DFT results

According to BEEF-vdW, Cs2PbCl2At2 (space group I4/mmm) has a lowest ω$_{opt}$(Γ) (< 0 if imaginary) of 22.21 cm-1.
At the DFT-HSE06 level, Ga$_2$BiSbO$_8$ (space group Cmmm) shows a theoretical band-gap energy of 1.84 eV.
At the MACE-MPA-0 (machine-learned potential) level, Ba$_2$Au$_2$Sn (space group Immm) shows a B$_0$ of 38 GPa.
According to DFT-PBEsol, LaYS2 (space group R3m) has a density of states N(E) averaged over approximately E$_F$ ± 0.2 eV of 0.286 states/eV per atom, a mean magnitude of the group velocity on the Fermi surface of 4.095 10⁵ m/s, a modulus of rigidity (Hill average) of 50.28 GPa, a Hill-averaged Young's modulus of 127.1 GPa, a C$_{11}$ of 139.9 GPa and a C$_{12}$ of 50.49 GPa.
According to PET-OMAD-S (machine-learned potential), Si$_4$GeSn$_3$ (space group R3m) (+1% biaxial strain in the (0001) plane) has a lowest ω$_{opt}$(Γ) (< 0 if imaginary) of 28.05 cm-1.
At the DFT-PBEsol level, Pd$_2$AgZn (space group Fm$\bar{3}$m) (at 12 GPa) shows a lowest ω$_{opt}$(Γ) (< 0 if imaginary) of 172.3 cm-1.
At the DFT (LDA) level, AgIn$_2$NiBiSb (space group C2) (remark: doubtful: it includes the strain energy of another functional's geometry) shows a mixing energy relative to AgIn$_2$NiBi$_2$ and AgIn$_2$NiSb$_2$ in the F222 structure of -1.044 meV/atom.
At the r2SCAN+rVV10 level, BaNiCu (space group P$\bar{6}$m2) shows a theoretical band-gap energy of 0.00 eV.
According to PBEsol+DMFT, ScNb2Mo (space group Immm) has a maximum long-time d-shell magnetic moment in the paramagnetic phase of 0.124 Bohr magnetons, a largest unscreened (instantaneous) d-shell local moment of 1.759 Bohr magnetons and a mass enhancement m*/m of 1.104.
At the DFT-PBEsol level, BaNiPF (space group P4/nmm) (+1.6% biaxial strain in the (001) plane) (remark: without LO-TO splitting) shows a highest phonon wavenumber at q = 0 (without LO–TO splitting) of 326 cm-1.
At the DFT-PBEsol level, CaSnPbTe$_3$ (space group Imm2) (remark: doubtful: it relaxed to a cell whose proportions differ from the given one's by over 8%) shows a Γ-point frequency of the computational cell's topmost phonon branch of 171.7 cm-1 and a mixing energy relative to CaPb$_2$Te$_3$ and CaSn$_2$Te$_3$ in the Immm structure of 1.502 meV/atom.
At the DFT-PBEsol level, LaMoN$_3$ (space group Ama2) shows a theoretical band-gap energy of 0.80 eV.
According to LDA (VWN), Ti6CoSe2 (space group P-62m) has a density of states N(E) averaged over approximately E$_F$ ± 0.2 eV of 0.754 states/eV per atom.
According to DFT-r2SCAN, Co$_2$AlGe$_2$ (space group P$\bar{3}$m1) (+2% biaxial strain in the (0001) plane) has a lowest ω$_{opt}$(Γ) (< 0 if imaginary) of 133.0 cm-1.
At the DFT-r2SCAN level, ZnS (space group P3m1) (+5.4% shear strain between [0001] and [1-100]) (remark: without LO-TO splitting) shows a highest phonon wavenumber at q = 0 (without LO–TO splitting) of 341 cm-1. In experiments on unstrained ZnS (F-43m), the highest zone-centre phonon is 277 cm⁻¹ (Raman scattering at room temperature).
At the MACE-MPA-0 (machine-learned potential) level, Rb$_2$MnI$_4$ (space group I4/mmm) (-1.5% biaxial strain in the (001) plane) shows a V/N of 44.1 Å3/atom.
At the RPA@r2SCAN level, Sr$_2$SH$_2$ (space group I4/mmm) shows an E$_f$ of -1.33 eV per atom.
At the DFT-PBEsol level, Cd$_3$ZnSe$_2$Te$_2$ (space group R3m) (remark: doubtful: the gap is so narrow that the bands may be inverted) shows a hole effective mass (harmonic mean over directions) of 0.126 m_e.
According to PBE0+SOC, NbIrSi (space group F-43m) (remark: without LO-TO splitting) has a highest phonon wavenumber at q = 0 (without LO–TO splitting) of 299 cm-1.
According to DFT-PBEsol, ZnPt2In (space group Pmm2) has a density of states N(E) averaged over approximately E$_F$ ± 0.2 eV of 0.268 states/eV per atom and a mean magnitude of the group velocity on the Fermi surface of 10.69 10⁵ m/s.
According to DFT-r2SCAN, Ru$_2$Ni$_3$Ag (space group P4/mmm) (on the lattice of Fe2Ni3Ag) (remark: doubtful: it relaxed to a cell whose proportions differ from the given one's by over 8%) has a theoretical band-gap energy of 0.00 eV.
According to PET-OMat-S (machine-learned potential), Lu$_2$ZnC (space group P6$_3$/mmc) (remark: without LO-TO splitting) has a highest phonon wavenumber at q = 0 (without LO–TO splitting) of 418 cm-1.
At the HSE06+BSE level, RbTlHfF$_6$ (space group P312) shows an E$_b$ (lowest direct exciton) of 1.764 eV, an excitation energy of the lowest-lying bright excitonic state of 4.542 eV and a refractive index at λ = 589 nm from the Bethe–Salpeter equation of 1.665.
According to N12, TaAu3 (space group I4/mmm) has a density of states N(E) averaged over approximately E$_F$ ± 0.2 eV of 0.411 states/eV per atom and a mean magnitude of the group velocity on the Fermi surface of 5.130 10⁵ m/s.
According to DFT-r2SCAN, B3N2As (space group P3m1) has a density of states N(E) averaged over approximately E$_F$ ± 0.2 eV of 0.072 states/eV per atom, a direction-averaged Drude plasma frequency of 2.912 eV, an unscreened plasma energy in the basal plane of 3.184 eV, an ω$_p$ ∥ c of 2.272 eV, a bulk resistivity × MFP, directional mean of 36.24 10⁻¹⁶ Ω m² and a ρ$_{0λ}$ within the basal plane of 31.02 10⁻¹⁶ Ω m².
According to r2SCAN+rVV10, BaPbO$_3$ (space group C2/m) has a theoretical band-gap energy of 1.51 eV.
According to DFT-HSE06, BaSrAl$_4$S$_4$Se$_4$ (space group C222) (at 4 GPa) has a theoretical smallest valence-to-conduction band gap at the same k-point of 4.360 eV.
At the rVV10 level, WTiMoS6 (space group P3m1) shows a B$_0$ of 55 GPa.
According to PBEsol+U, SrSnF$_6$ (space group R$\bar{3}$m) has a lowest ω$_{opt}$(Γ) (< 0 if imaginary) of -57.49 cm-1, a direction-averaged optical dielectric constant of 2.400, a mean long-wavelength refractive index of 1.549 and a double refraction (n$_e$ − n$_o$) of 0.038.
According to HSEsol, YNiB2 (space group Amm2) (+1.5% uniaxial strain along [100]) (remark: without LO-TO splitting) has a highest phonon wavenumber at q = 0 (without LO–TO splitting) of 1036 cm-1.
At the DFT-PBEsol level, TlO$_3$Br (space group R3m) shows a direction-averaged optical dielectric constant of 4.027, a mean long-wavelength refractive index of 2.007 and a double refraction (n$_e$ − n$_o$) of -0.193.
According to vdW-DF3-opt1, Zr$_2$PbAsTe$_2$ (space group P$\bar{4}$m2) has an E$_f$ of -0.69 eV per atom.